Computed values

GFN1-xTB (tight binding) predicts that alpha-tungsten has a mean atomic volume of 17.1 A^3/atom. In the lab, W (Im-3m) shows a volume of 15.85 Å³/atom (298 K, diffraction).

r2SCAN gives a sheet of ZrSSe (remark: doubtful) an ionisation energy of 6.21 eV.

PBE+D3(BJ) gives trigonal W4Se7Te (P3m1) (-1.5% (0001) biaxial strain) a harmonic mean of the directional hole effective masses of 1.571 m_0, a strain energy of 6.755 meV atom⁻¹ and an average in-plane stress (tensile positive) of -3.567 GPa.

PBE gives monoclinic NbFeAl (Cm) an a-axis lattice constant of 8.505 Å, a b-axis lattice constant of 4.997 Å, a lattice constant c of 8.165 Å and an angle between the a and c axes of the conventional cell of 90.00 degrees.